First-principles data

r2SCAN meta-GGA run on rhombohedral RaCa₆O(PO₄)₄ (#166) finished: average Ra Bader charge = 1.74 e, average Ca Bader charge = 1.63 e, average P Bader charge = 3.87 e, average O Bader charge = -1.59 e
r²SCAN+rVV10 run on Cs2NaYBr6 (P21/c) finished: volume per atom = 35.2 Å3/atom [expt.: Cs2NaYBr6 (Fm-3m): volume = 36.12 Å³/atom (diffraction)]
r2SCAN meta-GGA run on rhombohedral Cs₄KLiGa₂F₁₂ (#166) finished: m_e* (∥ ab) = 0.51 mₑ, electron effective mass along [001] = 0.48 mₑ
r2SCAN meta-GGA run on orthorhombic La₂CuAg (#31) finished: L* = 81, CIE 1976 a* coordinate = 1, colour coordinate b* = 10, C* (CIELAB color) = 10
r2SCAN meta-GGA run on monoclinic Sc₆Si₂SeS₃ (#12) finished: ρλ along the worst axis = 25.4 ×10⁻¹⁶ Ω m²
r2SCAN meta-GGA run on tetragonal CaAu₂GaAl (#119) finished: partial DOS of Ca 3d states at E_F per eV and Ca atom = 0.42, partial DOS of Au 5d states at E_F per eV and Au atom = 0.12, partial DOS of Ga 4s states at E_F per eV and Ga atom = 0.056, partial DOS of Ga 4p states at E_F per eV and Ga atom = 0.56, partial DOS of Al 3p states at E_F per eV and Al atom = 0.51
HSE06 hybrid DFT run on monoclinic Sr₅MnN₅ (#12) finished: max abs(m) in Mn atomic spheres = 0.95 Bohr magnetons
r2SCAN meta-GGA run on Sc3InO (Cm) finished: net spin moment = 0.06 μB per atom
r²SCAN+rVV10 run on CdC2H3PO3·H2O (Pmn21) finished: elastic stiffness C44 = 10.6 GPa, elastic stiffness C55 = 6.7 GPa, elastic stiffness C66 = 8.0 GPa
r2SCAN meta-GGA run on rhombohedral LaAu₉Sn₂ (#166) finished: average La Bader charge = 1.81 e, average Au Bader charge = -0.30 e, average Sn Bader charge = 0.46 e
r2SCAN meta-GGA run on tetragonal SrCuAg (#119) finished: calculated bandgap = 0.00 eV
r²SCAN shifted to the HSE06 gap run on Sr2YBiO6 (Fm-3m) finished: direct absorption onset at α = 10 μm⁻¹ = 5.04 eV, direct absorption coefficient at 589 nm = 0.00 per μm, ideal solar cell efficiency for a 0.5 μm thick absorber with direct absorption only = 0.0 %
r2SCAN meta-GGA run on tetragonal Ni₂AgZn₃ (#123) finished: energy width ΔE of the hyperbolic window = 0.00 eV, interband ε_2 averaged over 800–2500 nm = 24
r2SCAN meta-GGA run on tetragonal Ca₂Pt₄Zn₃Al (#115) finished: L* = 85, CIE 1976 a* coordinate = -1, colour coordinate b* = 8, C* (CIELAB color) = 8
r²SCAN+U run on monoclinic RbNaNpCl₅ (#15) finished: nearest-neighbour bond length d(Na–Cl) = 2.65 Å, nearest-neighbour bond length d(Np–Cl) = 2.74 Å, nearest-neighbour bond length d(Rb–Cl) = 3.29 Å
r2SCAN meta-GGA run on rhombohedral CaLa₂Co (#166) finished: elastic stiffness C11 = 43.7 GPa, elastic stiffness C12 = 20.8 GPa, elastic stiffness C13 = 11.5 GPa, elastic stiffness C33 = 34.9 GPa, elastic stiffness C44 = 5.2 GPa, elastic stiffness C14 = 2.8 GPa
r2SCAN meta-GGA run on cubic Co₄RhPd (#216) finished: K_0 = 209 GPa
r2SCAN meta-GGA run on tetragonal Ba₂Mg₄GeSi₃ (#115) finished: unscreened Drude plasma frequency ħω_p = 4.24 eV, smallest principal Drude plasma energy ħω_p = 0.54 eV, energy of the lowest-lying plasmon = 11.85 eV, solar energy absorption of an opaque layer = 51 %, T_vis of a 10 nm film = 31 %, energy width ΔE of the hyperbolic window = 1.04 eV
r2SCAN meta-GGA run on hexagonal Hf₃Zr₃CuSb₂ (#189) finished: average Hf Bader charge = 0.81 e, average Zr Bader charge = 1.06 e, average Cu Bader charge = -1.89 e, average Sb Bader charge = -1.86 e
r2SCAN meta-GGA run on monoclinic Y₂Au₅F₂₁ (#13) finished: splitting of the top two valence bands = 0.00 eV
r2SCAN meta-GGA run on monoclinic Rh₃IrZn (#12) finished: ⟨V_Bader⟩(Rh) = 14.4 Å^3, ⟨V_Bader⟩(Ir) = 15.2 Å^3, ⟨V_Bader⟩(Zn) = 10.7 Å^3
r2SCAN meta-GGA run on orthorhombic AgPd₃O₆ (#65) finished: on-site magnetic moment m_Ag = 0.31 Bohr magnetons
r²SCAN+rVV10 shifted to the HSE06 gap run on tetragonal Cs₂RbCd₂Br₇ (#139) finished: direct absorption onset at α = 1 μm⁻¹ = 3.16 eV, calculated absorption onset relative to the band gap = 0.45 eV, direct absorption onset at α = 10 μm⁻¹ = 4.90 eV, direct absorption coefficient at 589 nm = 0.00 per μm, ideal solar cell efficiency for a 0.5 μm thick absorber with direct absorption only = 2.5 %
r2SCAN meta-GGA run on PdTiO4 (Cmmm) finished: Re ε_r at 633 nm wavelength = 14, Im(ε) at 633 nm = 3.0
r²SCAN+rVV10 run on tetragonal CuHg₂GaSe₄ (#82) finished: solar energy absorption of an opaque layer = 69 %, T_vis of a 10 nm film = 47 %, energy width ΔE of the hyperbolic window = 0.00 eV, interband ε_2 averaged over 800–2500 nm = 3.5
r2SCAN meta-GGA run on rhombohedral Li₄NpTa₃N₈ (#166) finished: D(E_F) with spin-orbit interaction = 0.18 per eV per atom
r²SCAN+rVV10 run on tetragonal Ba₂Ca₂BiAsO (#107) finished: formation enthalpy = -1.89 eV per atom
r²SCAN+U run on tetragonal BaMnF₄ (barium manganese fluoride) (#140) finished: formation enthalpy = -3.50 eV per atom
r2SCAN meta-GGA run on hexagonal Pd₆GeSi₂ (#189) finished: volume per atom = 14.5 Å3/atom
r2SCAN meta-GGA run on orthorhombic Sr₃In₈ (#71) finished: volume per atom = 30.8 Å3/atom
r2SCAN meta-GGA run on tetragonal GdURu₂ (#123) finished: main component V_zz of the EFG tensor at Gd = -5.33 ×10²¹ V/m², EFG asymmetry parameter η at the Gd site = 0.00, magnitude of e²qQ/h at the Gd site = 164 MHz, highest NQR transition frequency for Gd = 81.8 MHz, main component V_zz of the EFG tensor at Ru = 0.90 ×10²¹ V/m², EFG asymmetry parameter η at the Ru site = 0.00
r2SCAN meta-GGA run on V12Ga3Al (Pmmm) finished: volume per atom = 13.9 Å3/atom